Simulation summary

With DFT (LDA), we obtain for CoSbO3 in P4mm (+1.6% biaxial strain in the (001) plane) a maximum site-projected spin moment of 2.631 μ_B.

With DFT-PBE, we obtain for PbZnSe2 in P3m1 a volume per atom of 31 Å3/atom.

Calculations on Nb$_{2}$Ru$_{3}$Ta in P4/mmm, tetragonal with DFT-PBEsol (remark: doubtful: it includes the strain energy of another functional's geometry) yield an E$_{f}$ of -0.2 eV atom⁻¹.

Calculations on Mo3ReS8 in Pmm2 (+1% [001] uniaxial strain) with GFN1-xTB (tight binding) (remark: doubtful: it relaxed to a cell whose proportions differ from the given one's by over 8%) yield a volume per atom of 18 Å3/atom.

With DFT-PBEsol, we obtain for GeSiW in Cm, monoclinic (-0.8% [001] uniaxial strain) a length of lattice vector a of 8.637 Å, a b-axis length of 3.263 Å, a c-axis length of 12.54 Å, a D$_{calc}$ of 11.19 g/cm3, a mean nearest-neighbour distance of 2.615 Å and a shortest W–X distance (X in the first shell) of 2.579 Å.

Calculations on ZrVN2 in P3m1 (on the lattice of NbVN2) with DFT-PBE (remark: without LO-TO splitting) yield a highest Γ-point phonon frequency of 619 1/cm.

Calculations on In$_{2}$N$_{7}$Sc$_{5}$ in C2/m, monoclinic (-2.25% biaxial strain parallel to (001)) with PW91 yield a CBM effective mass of 0.39 mₑ.

When Pt2Si3 (P63/mmc) is measured, a = 3.841, c = 11.924 Å (film, X-ray diffraction). Calculations on Pt$_{2}$Si$_{3}$ in P6$_{3}$/mmc, hexagonal with DFT-PBE yield a length of lattice vector a of 3.940 Å, a c-axis length of 12.10 Å, a D$_{calc}$ of 9.690 g/cm3, a mean nearest-neighbour distance of 2.478 Å, a shortest Pt–X distance (X in the first shell) of 2.434 Å and a longest Pt bond length in the first coordination shell of 2.733 Å.

With DFT-PBE, we obtain for W3Cu in P2/m an average Cu-site bond length (14 nearest neighbors) of 2.888 Å.

With r2SCAN+rVV10, we obtain for 2H delafossite CuO$_{2}$Y (P = 3 GPa) (remark: doubtful) a CBM effective mass of 0.76 mₑ.

Calculations on an isolated sheet of InSSbTe$_{2}$ (lattice parameters set to BiSbSTe$_{2}$ values) with DFT (LDA) (remark: doubtful) yield an E$_{vac}$ − E$_{VBM}$ of 5.9 eV.

Calculations on Al$_{2}$Co$_{2}$NiTi in P$\bar{4}$m2, tetragonal with SevenNet-0 (machine-learned potential) yield a volume per atom of 15 Å3/atom.